DFT results

[r2SCAN+rVV10] Ba4Fe2Te4I5 [No. 87]: largest atomic moment = 3.26 μB, magnetisation = 0.00 T
[hybrid DFT (HSE06)] NiCl2 [R-3m]: largest atomic moment = 1.68 μB, magnetisation = 0.00 T; vs measured: ordered moment 2.11 μB (for Ni)